Calculated properties

Formula	Symmetry	Case	Functional	Remark	Highest Γ-point phonon frequency [cm-1]	lab value
beta-tridymite silica	-	uniaxially strained by -0.8% along [0001]	PET-OMAD-S (machine-learned potential)	without LO-TO splitting	1256	unstrained SiO2 (rutile (stishovite), P42/mnm): highest zone-centre phonon 967 cm⁻¹ (Raman scattering)
Hf5ZrN6	P2/m	-	PET-MAD-S 1.6 (machine-learned potential)	without LO-TO splitting	515	-
CuCd3Zn2O6	P3m1	-	MACE-MPA-0 (machine-learned potential)	without LO-TO splitting	536	-
Ga2Se2Te	-	nanosheet, constrained to the Sb2Se2Te lattice	CHGNet 0.3.0 (machine-learned potential)	without LO-TO splitting	197	-
Cu3IBr2	P-3m1	-	PBE	without LO-TO splitting	125	-
ordered Hf0.5Zr0.5Se2	C2/m	+4.5% [010]/[001] shear strain	PBE+D3(BJ)	without LO-TO splitting	238	-
GaP (gallium phosphide)	R-3m	+1% isotropic strain within the (11-20) plane	r²SCAN+D4	without LO-TO splitting	461	unstrained GaP (zincblende, F-43m): highest zone-centre phonon 365 cm⁻¹ (quoted experimental phonon frequency)
ordered CuGa0.5Al0.5Te2	I-4	-	PET-MAD-S 1.6 (machine-learned potential)	without LO-TO splitting	296	-
ordered AlP0.5As0.25Sb0.25	Pmm2	uniaxially strained by +3% along [001], zero transverse strain	SevenNet-0 (machine-learned potential)	without LO-TO splitting	361	-
rock-salt InSb	Fm-3m	+1% biaxial strain in the (001) plane	SevenNet-l3i5 (machine-learned potential)	without LO-TO splitting	54	unstrained InSb (zinc blende, F-43m): highest zone-centre phonon 180 cm⁻¹ (Raman spectroscopy)
LiLaSn2O6	I-42m	-	SevenNet-l3i5 (machine-learned potential)	without LO-TO splitting	734	-
zincblende aluminum phosphide	-	+3.38% [110]/[001] shear strain	GFN1-xTB (tight binding)	without LO-TO splitting	379	unstrained AlP (zincblende, F-43m): zone-centre TO phonon 54.5 meV